First-principles data

Crystal  Symmetry  Case  Method  Remark  Result  experiment
La2PtO4  I4/mmm  -  MACE-MPA-0 (machine-learned potential)  -  mean atomic volume 15.3 Å3/atom  -
Li2Au3F6  C2/m  -  DFT-PBE  doubtful: the average over energy may be far from the value at the Fermi level itself, and can even change the other way  average DOS within approximately ±0.4 eV of the Fermi level 0.388 states/eV per atom  -
CaCN2 (calcium cyanamide)  R-3m  uniaxial strain ε = -2.4% along [11-20]  SCAN  -  average electron effective mass 0.59 m0  -
TiNb4Ru5  P4/mmm  [001]–[100] shear strain: +1.8%  PET-OMat-S (machine-learned potential)  -  energy difference ΔE with respect to the unstrained lattice 0.984 meV/atom; stress in shear 1.105 GPa  -
Ti3MoSi3Ge  Pmm2  -  DFT-r2SCAN  -  mean atomic volume 14.8 Å3/atom  -
Pb2SSe  Pmmn  -  DFT-PBEsol  -  heat of formation -0.54 eV/atom  -
Ba2Ni3F10  C2/m  -  PBE+U  -  mean atomic volume 13.8 Å3/atom  volume = 13.36 Å³/atom (diffraction)
L12 Pd3Au  Pm-3m  -  DFT-PBEsol  -  average DOS within approximately ±0.2 eV of the Fermi level 1.347 states/eV per atom  -
Mg2ZnPd  Fm-3m  -  WC  -  theoretical electronic band gap 0.00 eV  -
ZrTi3O8  P2/m  -  DFT-HSE06  -  theoretical minimum direct band gap 3.587 eV  -
Pt3SSe5  -  2D sheet  DFT-PBE  doubtful  valence band maximum below the vacuum level 5.90 eV  -
CrNbN2  P4/mmm  -  AM05  -  average DOS within approximately ±0.4 eV of the Fermi level 0.475 states/eV per atom; spin polarisation near the Fermi level 7.23 %; largest local magnetic moment (spin contribution) 2.318 μB  -